Calculated properties

| formula | space group | case | functional | result | lab value |
|---|---|---|---|---|---|
| GaB3N2As2 | Pmm2, no. 25 | - | PBE0@PBE | calculated energy gap 1.55 eV | - |
| In2TeO3 | Pma2, no. 28 | - | rVV10 | DOS near E_F (about ±0.4 eV) 0.049 states/eV per atom | - |
| NbSiC2 | P3m1, no. 156 | - | PET-OMat-S (machine-learned potential) | E_f 0.09 eV atom⁻¹ | - |
| TiSiO4 (titanium orthosilicate) | F-43m, no. 216 | - | r²SCAN | calculated energy gap 4.58 eV | - |
| SnZnO2 | P4mm | - | GLLB-SC | calculated energy gap 2.80 eV | - |
| ZrS2 (zirconium(IV) sulfide) | P21/c, no. 14 | under biaxial strain of +1.2% in the (001) plane | MACE-MPA-0+D3(BJ) (machine-learned potential) | average volume per atom 19.5 Å^3/atom | - |
| Ge3Bi2Te6 | R3m, no. 160 | under biaxial strain of -1.6% in the (0001) plane | rev-vdW-DF2 | DOS near E_F (about ±0.4 eV) 0.203 states/eV per atom; strain energy 3.208 meV atom⁻¹; average in-plane stress (σ_xx + σ_yy)/2 (tensile > 0) -0.922 GPa | - |
| Pb2Si | Imm2 | -1.5% uniaxial strain along [100] | GGA-PBE | DOS near E_F (about ±0.2 eV) 0.208 states/eV per atom; strain energy 0.387 meV atom⁻¹; axial stress under uniaxial loading (tensile positive) -0.366 GPa | - |
| Pb2SbVO6 | Amm2 | on the lattice of Pb2SbTaO6 | GGA-PBEsol | calculated energy gap 0.15 eV | - |
| ScIn4AlN6 | Cm | +2% uniaxial strain along [100] | GGA-PBE | strain energy 2.786 meV atom⁻¹; axial stress under uniaxial loading (tensile positive) 3.107 GPa | - |
| TiMoC2 | Pmm2 | - | GGA-PBEsol | mass density 6.734 g cm⁻³; mean nearest-neighbour (NN) spacing 2.161 Å; a-axis length 2.768 Å; lattice parameter b 2.933 Å; unit-cell parameter c 5.097 Å; mean bond length between the Ti site and its 6 nearest neighbours 2.215 Å | - |
| perovskite sodium metaantimonate | - | Pnma symmetry before optimization | r²SCAN | average volume per atom 11.3 Å^3/atom | volume = 11.21 Å³/atom (diffraction) |
| Li2Sr2CTe | Pmn21 | - | GGA-PBEsol | largest Te–ligand distance in the first coordination shell 3.355 Å | - |
| WSeTe | - | two-dimensional crystal, ε_biax = -1.2% in plane | GGA-PBEsol | calculated direct band gap 1.291 eV | - |
| MgCd5S6 | P31m | +3% uniaxial strain along [0001] | r²SCAN | calculated direct band gap 1.845 eV | - |
| Ba4SrSn5O15 | P4/mmm, no. 123 | - | GGA-PBEsol | calculated energy gap 0.78 eV | - |
| La2Sn2O7 | Fd-3m | -1.5% biaxial strain in the (001) plane | GGA-PBEsol | calculated direct band gap 2.885 eV | unstrained La2Sn2O7 (pyrochlore, Fd-3m): band gap = 4.5 eV |
| Sr2RuO2S2 | I4/mmm, no. 139 | under biaxial strain of -0.75% in the (110) plane | WC | magnetic moment per atom 0.26 μ_B/atom | - |
| Cs2O (cesium monoxide) | R-3m, no. 166 | under biaxial strain of -2% in the (0001) plane | PET-OMat-S (machine-learned potential) | strain energy 2.340 meV atom⁻¹; average in-plane stress (σ_xx + σ_yy)/2 (tensile > 0) -0.488 GPa | - |
| HfTi4N5 | R-3m, no. 166 | uniaxial [11-20] strain of +1.5% | GGA-PBE | avg. transverse strain ε_T -0.346 % | - |
| NbW2C3 | P-6m2 | P3m1 order with 33% unlike pairs | r²SCAN | calculated energy gap 0.00 eV | - |
| ScInGa2O6 | P3m1 | - | r²SCAN | electron band mass 0.27 m₀ | - |
| ferroelectric LN | - | uniaxial [0001] strain of -1.6% | HSE06@PBE | calculated direct band gap 5.510 eV | unstrained LiNbO3 (R3c): smallest direct gap = 4.0 eV (single crystal, 298 K, direct transition) |
| KRbCo2F6 | Fm-3m | - | GGA-PBEsol | E_f -2.15 eV atom⁻¹ | - |
| TiTaSi2 | Pmm2, no. 25 | lattice fixed to that of TiMoSi2 | GGA-PBE | DOS near E_F (about ±0.2 eV) 0.532 states/eV per atom; average v_F 4.867 10⁵ m/s | - |
| Cu2AsBr | P3m1, no. 156 | - | PET-OMat-S (machine-learned potential) | average volume per atom 21.0 Å^3/atom | - |
| SnGe4SeTe4 | Cm, no. 8 | - | revTPSS | E_f -0.17 eV atom⁻¹ | - |
| Ba2ZrSnO6 | P4/mmm | +1.5% biaxial strain in the (100) plane | GGA-PBEsol | static relative permittivity 38.0 | - |
| rutile SnO2 | P42/mnm | - | DFT-LDA | frequency of the lowest Γ-point optical mode (negative values denote imaginary frequencies) 94.59 cm-1 | - |
| InGaO3 | R32, no. 155 | +2% equibiaxial strain in (0001), other strain components zero | GGA-PBEsol | strain energy 12.34 meV atom⁻¹; average in-plane stress (σ_xx + σ_yy)/2 (tensile > 0) 8.874 GPa | - |
| Cs2LiInCl6 | P4/mmm, no. 123 | under biaxial strain of -1.6% in the (001) plane | GGA-PBEsol | strain perpendicular to the (001) plane 1.540 % | - |
| Mg2CdZn3Te6 | P3m1 | - | GGA-PBEsol | electron band mass 0.10 m₀ | - |